First-principles data

At the DFT (PBEsol) level, Zn2NCl(100) in Pna2_1 (slab thickness = 9.1 Å) shows an ionization potential of 5.77 eV. According to MACE-MPA-0+D3(BJ) (machine-learned potential), LiBiO3 in R-3c has a formation energy of -1.43 eV per atom. At the DFT (PBEsol) level, Cd substituting for Al in rhombohedral LaAlO3 in R-3c (1 in 8) shows a net spin moment of the cell of 0.999 μB and a largest spin moment on one atom of 0.108 μB. In experiments on Fe0.5Ni0.5 (alloy, Fm-3m), the saturation moment per atom is 1.65 μB (magnetisation). At the DFT (PBE) level, L10 FeNi shows a net magnetic moment of 1.63 μB per atom. According to DFT (PBE), neutral V_{In} in luzonite-type In3GaAs4 in P-43m (32 atoms per supercell) (remark: doubtful) has a net spin moment of the cell of 0.004 μB and a largest spin moment on one atom of 0.001 μB. At the DFT (PBEsol) level, neutral F_{i} in hexagonal-diamond Ge in P6_3/mmc (48 atoms per supercell) shows a largest shift of a host atom of 0.025 Å. In experiments on bulk Li2GeO3 (Cmc21), the optical gap is 6.0 eV. At the HSE06@PBE level, Li2GeO3(110) in Cmc2_1 (slab thickness = 4.8 Å) shows a calculated band gap of 5.12 eV. As measured, Al0.75Ga0.25N (alloy, wurtzite, P63mc) has a band gap of 5.25 eV (film, 300 K, deep-UV photoluminescence). According to RPBE, Pb_{Al} (site 2 of 3) in GaAl3N4 in Cm (16.7% lead, +2.4% biaxial epitaxial strain on (001), i.e. {10-11} referred to the hexagonal parent cell) has a calculated widest gap near the Fermi level of 1.525 eV and a calculated gap between filled and empty levels of 0.000 eV. At the PBE0@PBE level, a sheet of InGaSSe in R3m (4 layers) (remark: doubtful) shows an electron affinity of 4.17 eV. At the DFT (PBE) level, Cs2AgSbCl6 double perovskite shows a mean electronic relative permittivity of 4.690, a long-wavelength refractive index (mean over directions) of 2.166 and a birefringence (extraordinary less ordinary index) of 0.000. According to DFT (PBEsol), MnAu4 in I4/m has a formation energy of -0.07 eV per atom. At the DFT (PBEsol) level, Ti2OS2(11-20) in P-6m2 (slab thickness = 10.0 Å) shows a mean distance to the nearest neighbour of 2.162 Å, a distance between the film's outermost nuclei of 8.736 Å and a shortest distance between two atoms of 1.787 Å.